First-principles data

At the vdW-DF2 level, an ordered Rb0.5Na0.5HgBr3(11-20) slab (space group R-3, No. 148) (3.6 Å film) (remark: doubtful: the cells may differ in a second way, such as a distortion that only some of them made, so their differences needn't come from the stated change) shows an IP of 6.7 eV.

According to r2SCAN meta-GGA, the Y-In-Ga compound Y6In5Ga (space group Cmmm, No. 65) has a density of electronic states g(E) within roughly 0.4 eV on either side of the Fermi level of 0.532 states/eV per atom.

At the SevenNet-l3i5 (machine-learned potential) level, Al1 Cr1 Ga1 In1 O6 (space group R3, No. 146) shows a Hill shear modulus of 89.76 GPa, a polycrystalline Young's modulus (Hill) of 232.8 GPa, an elastic stiffness constant C11 of 339.9 GPa, an elastic stiffness constant C12 of 157.8 GPa, an elastic stiffness constant C13 of 116.1 GPa and an elastic stiffness constant C33 of 277.5 GPa.

According to HISS+SOC, a film with its surfaces parallel to the (11-20) planes of ordered Ga0.25Al0.75P0.75As0.25 (about 10 Å thick (on the ordered crystal's own axes)) has a calculated E_gap of 2.6 eV.

According to HSE06 hybrid DFT, orthorhombic Ba2SiO4 (space group Pnma) has a lattice parameter a of 7.496 Å, a b-axis length of 5.811 Å and a lattice constant c of 10.29 Å. Measurements on it find a = 7.513, b = 5.772, c = 10.225 Å (diffraction, on the paper's own axes).

At the r2SCAN meta-GGA level, a neutral Ba interstitial in Ba2IrPt3Ge4 (space group P-4m2) (30-atom cell, from the pure elements) shows a formation energy of 3.5 eV.

At the HISS level, the (101) face of Sc-Rh-Pd compound Sc5RhPd4 (space group P4/mmm, No. 123) (12.8 Å film) (remark: doubtful: it includes the strain energy of another functional's geometry) shows a surface formation energy of 1.7 J m-2.

According to r2SCAN meta-GGA, the (11-20) face of titanium tantalum tungsten nitride TiTa2WN4 (space group P3m1, No. 156) (7.2 Å film) has a surface formation energy of 3.1 J m-2.

According to DFT (PBEsol), P substituting for O (3-fold site) in GdNbO4 (space group C2/c) (1 in 16) has a lattice parameter a of 7.177 Å, a b-axis length of 11.30 Å, a lattice constant c of 5.170 Å, a mean dopant–nearest-neighbour distance of 2.405 Å and a change in cell volume per atom of 4.263 %.

At the r2SCAN meta-GGA level, the scandium silver selenide Sc5AgSe8 (space group F-43m, No. 216) shows an E_form of -1.7 eV per atom.

At the HSE06 hybrid DFT level, a Cu dopant on an Au site (next to 8 Au and 4 Mo) in Mo-Ni-Au compound MoNiAu2 (space group P4mm, No. 99) (1 in 16) (remark: doubtful: the cells may differ in a second way, such as a distortion that only some of them made, so their differences needn't come from the stated change) shows a density of electronic states g(E) within roughly 0.4 eV on either side of the Fermi level of 0.446 states/eV per atom.

According to SOGGA, Ir substituting for Co in hcp Co (space group P63/mmc) (1 in 36) has a density of electronic states g(E) within roughly 0.4 eV on either side of the Fermi level of 1.032 states/eV per atom, a spin polarization P close to the Fermi level of -47.50 %, a total magnetic moment per cell of 57.17 μB and a highest spin moment of any atom of 1.669 μB.

According to DFT-LDA, Al3 Co3 Hf2 Ru3 Zr1 (space group Imm2, No. 44) (remark: doubtful: it includes the strain energy of another functional's geometry) has an E_form of -0.7 eV per atom.

At the DFT (PBEsol) level, the neutral Tl self-interstitial in sodium thallium manganese chloride NaTl2MnCl6 (space group I4/m, No. 87) (30-atom cell, from the pure elements) shows a formation energy of 0.1 eV.

At the r2SCAN meta-GGA level, a Zr dopant on a Sr site in cubic perovskite strontium ferrate(IV) (12.5% Zr) shows a density of electronic states g(E) within roughly 0.4 eV on either side of the Fermi level of 0.212 states/eV per atom, a total magnetic moment per cell of 33.47 μB and a highest spin moment of any atom of 3.501 μB.

According to DFT (PBEsol), the (100) face of Nb-Pt-Ni compound NbPt6Ni2 (space group C2/m, No. 12) (16.5 Å film) has a workfunction of 5.2 eV.

According to BEEF-vdW, Cr substituting for Mo (next to 9 Mo, 2 Ta and 3 Ti) in Ti3TaMo8 (space group Immm) (1 in 24) (remark: doubtful: it includes the strain energy of another functional's geometry) has a substitutional energy of 0.4 eV.

At the r2SCAN meta-GGA level, a neutral P vacancy (next to 4 In) in Al1 As4 In5 P2 (space group P3m1, No. 156) (48-atom cell) shows an average displacement of first-nearest-neighbor atoms away from the defect site of -0.211 Å and a largest atomic shift in the host crystal of 0.676 Å.

At the HSE06 hybrid DFT level, the platinum bismuth selenide PtBi2Se (space group R-3m, No. 166) shows a calculated E_gap of 0.0 eV.

At the r2SCAN+D3(BJ) level, the vanadium gold aluminum boride V4AuAlB2 (space group Amm2, No. 38) shows a volume of 12 A^3/atom.

According to MS-B86bl, an ordered InP0.5As0.5(11-20) slab (space group P-6m2, No. 187) (7.7 Å film) has a workfunction of 5.3 eV.

At the PET-OMat-S (machine-learned potential) level, the Nb-V-Rh compound Nb2V3Rh (space group P63/mmc, No. 194) shows an E_form of -0.2 eV per atom.

According to EAM (force field), the Pd-Ag compound Pd2Ag5 (space group C2/c, No. 15) has a volume of 16 A^3/atom.

According to DFT (PBEsol), the uranium copper arsenide UCu2As2 (space group P-3m1, No. 164) has a density of electronic states g(E) within roughly 0.4 eV on either side of the Fermi level of 1.019 states/eV per atom, a spin polarization P close to the Fermi level of 90.99 % and a highest spin moment of any atom of 1.832 μB.

According to r2SCAN+SOC, a Ga dopant on a Mg site in ordered Mg0.5Zn0.5Ag (space group Fm-3m, No. 225) (1 in 8) has a substitutional energy of 0.6 eV.

According to r2SCAN meta-GGA, a Te dopant on a Br site (next to 2 Lu) in a sheet of Br2 Lu1 S2 Sc1 (1 in 12) has a substitutional energy of 2.8 eV.

According to HSE06 hybrid DFT, the titanium lead oxide Ti8PbO9 (space group R3m, No. 160) (middle pair) (remark: doubtful: it includes the strain energy of another functional's geometry) has an E(pair) − E(isolated defects) of -0.924 eV.

According to r2SCAN meta-GGA, a neutral Sb antisite on the P site (site 2 of 2) in As2 Ga7 P2 Sb3 (space group Cm, No. 8) (28-atom cell) has an average displacement of first-nearest-neighbor atoms away from the defect site of 0.193 Å and a largest atomic shift in the host crystal of 0.271 Å.

At the HSE06 hybrid DFT level, CuInSnTe4 (space group I-4) shows a volume of 33 A^3/atom.

According to r2SCAN+rVV10, a sheet of MgMn2O8 (space group P-3m1) (3 layers) (remark: doubtful) has a hole effective mass mh* harmonically averaged over directions of 2.117 m_0.

At the DD-r2SCANH level, Ca1 O5 Te1 Zn1 (space group C2/c, No. 15) shows a calculated largest gap near EF of 5.219 eV and a calculated energy separation between the highest filled and lowest empty states of 5.219 eV.

At the DFT-LDA level, the (001) surface of YCo4Sn2Ge4 (space group I-42m) (4.2 Å film) shows a density of electronic states g(E) within roughly 0.2 eV on either side of the Fermi level of 0.717 states/eV per atom.